First-principles data

Formula & Symmetry & Case & experiment & Theory & Remark & Result \\
\hline
CsCl-type AlRu & - & Be on the Al site, x_Be = 12.5% & - & PBEsol & doubtful & DOS near E$_{F}$ (about ±0.4 eV) 0.815 states/eV per atom \\
Nb2PtRh5 & P4/mmm & far pair & - & MS-B86bl & doubtful: it includes the strain energy of another functional's geometry & pair interaction energy E$_{int}$ (negative values indicate attraction) 0.120 eV \\
(100) Li$_{2}$RbF$_{3}$ surface & I4/mmm, No. 139 & film 5.8 angstroms in thickness & - & WC & - & calculated minimum direct band gap 6.309 eV \\
Föppl-structure LiO & - & Ta on the Li site (site 2 of 2), substituted fraction x = 1/16 & - & PBEsol & doubtful & substitutional energy -6.89 eV \\
MoWSe$_{2}$Te$_{2}$ & C2/m, No. 12 & isolated sheet, 1 monolayer & - & r2SCAN+D3(BJ) & - & energy of cleavage 0.45 J/m² \\
Nb$_{2}$Zr$_{4}$C$_{3}$N$_{3}$ & C2/m, No. 12 & Hf on the Zr site, substituted fraction x = 1/12 & - & r2SCAN & - & DOS near E$_{F}$ (about ±0.4 eV) 0.247 states/eV per atom \\
Bi2Te3 & Pnma & - & Bi2Te3 (tetradymite, R-3m): density = 7.73 g/cm³ & HSE06+D3 & - & calculated density 7.643 g cm⁻³; average nearest-neighbor distance ⟨d$_{NN}$⟩ 2.956 Å; lattice constant a 13.10 Å; b 4.333 Å; lattice constant c 12.26 Å; average distance from Te to its 3 nearest neighbors 3.096 Å \\
BiSrNa & P$\bar{6}$2m, No. 189 & - & - & PET-OMAD-S (machine-learned potential) & - & V/N 32.6 Å^3/atom \\
CuPtLa$_{3}$ & C2/m, No. 12 & - & - & HSE06 & - & calculated VBM–CBM gap 0.00 eV \\
Zr3Pd2Zn & P4mm & neutral Zn vacancy, 24-atom cell & - & r2SCAN & - & DOS near E$_{F}$ (about ±0.4 eV) 0.802 states/eV per atom \\
VW3Cr4 & P4/mmm & (110) surface, 4.2 Å film & - & r2SCAN & - & surface energy per unit area 3.38 J/m² \\
La2ZnPtO6 & P21/c & S substituting for O (site 3 of 3), 1 in 24 & - & MACE-MPA-0 (machine-learned potential) & - & substitutional energy 2.87 eV \\
(110) Ga$_{3}$N$_{2}$P surface & Cmc2$_{1}$, No. 36 & film 10.2 angstroms in thickness & - & PBEsol+D3 & - & ionization energy 5.66 eV \\
TaTiSi & P4/nmm, No. 129 & - & - & LDA & - & DOS near E$_{F}$ (about ±0.2 eV) 0.593 states/eV per atom \\
fergusonite NbYO$_{4}$ & - & Cd on the Nb site, substituted fraction x = 1/4 & - & PBEsol+SOC & - & net spin magnetisation per cell 2.998 μ_B; highest spin moment of any atom 0.407 μ_B; highest atom-resolved orbital moment m$_{L}$ in absolute value 0.007 μ_B \\
GaAl$_{3}$Pd$_{10}$Mg$_{2}$ & Amm2, No. 38 & - & - & r2SCAN & - & V/N 14.8 Å^3/atom \\
Sn$_{2}$GeSi$_{11}$ & Cm, No. 8 & Pb on the Sn site (site 1 of 2), substituted fraction x = 1/6 & - & r2SCAN+rVV10 & - & substitutional energy 0.78 eV \\
Cs2NiBr5 & I4mm & (100) surface, 15.0 Å film & - & PBEsol & - & total magnetic moment per atom 0.12 μB/atom \\
SiC & P3m1, No. 156 & S on the C site (site 2 of 5), substituted fraction x = 1/20 & - & r2SCAN & - & lattice constant a 3.103 Å; lattice constant c 12.72 Å; change in cell volume per atom 2.643 % \\
La$_{3}$Sb$_{2}$S & P$\bar{3}$m1, No. 164 & - & - & BEEF-vdW & - & DOS near E$_{F}$ (about ±0.2 eV) 0.430 states/eV per atom \\
ReMo$_{2}$WS$_{8}$ & Cm, No. 8 & isolated sheet, 1 monolayer & - & MACE-MPA-0 (machine-learned potential) & doubtful: it includes the strain energy of another functional's geometry & formation energy -0.74 eV/atom \\
Cd$_{2}$MgS$_{3}$ & - & (10$\bar{1}$0)-oriented film, parent-cubic {211} orientation, with a thickness of about 10 Å & - & r2SCAN & - & electron affinity χ 4.36 eV \\
(001) Bi$_{2}$Ir surface & C2/m, No. 12 & film 11.4 angstroms in thickness & - & HSE06 & doubtful: it includes the strain energy of another functional's geometry & surface energy per unit area 0.51 J/m² \\
Ga$_{5}$InN$_{5}$Sb & P3m1, No. 156 & - & - & r2SCAN+SOC & - & DOS near E$_{F}$ (about ±0.4 eV) 0.095 states/eV per atom \\
(001) SnCaBa surface & Pnma, No. 62 & film 4.8 angstroms in thickness & - & PBEsol & - & ionization energy 2.23 eV \\
PbPd$_{3}$ & R$\bar{3}$m, No. 166 & - & PbPd3 (Pm-3m): volume = 16.16 Å³/atom (diffraction) & PBEsol & - & V/N 16.5 Å^3/atom \\
Sc2GaSn3 & - & (001) film, about 8 Å thick (on the ordered crystal's own axes) & - & HISS+SOC & - & vacuum work function 4.34 eV \\
Au$_{2}$CoSc$_{3}$ & P4/mmm, No. 123 & Zn on the Au site, x_Zn = 25% & - & r2SCAN & doubtful & net spin magnetisation per cell 1.112 μ_B \\
Sc6RuCo & I4/mmm & (100) surface, 8.9 Å film & - & PBEsol & - & vacuum work function 3.49 eV \\
(010) double perovskite ScSr$_{2}$SbO$_{6}$ surface & P2$_{1}$/c, No. 14 & film 8.5 angstroms in thickness & - & WC & - & calculated minimum direct band gap 2.260 eV \\
(110) Cu$_{2}$NiMo surface & P4mm, No. 99 & film 3.7 angstroms in thickness & - & PBEsol & - & vacuum work function 4.66 eV \\
In$_{6}$ZnY & P4/mmm, No. 123 & neutral Zn-on-Y antisite, periodic cell with 32 atoms & - & r2SCAN & - & DOS near E$_{F}$ (about ±0.4 eV) 0.446 states/eV per atom \\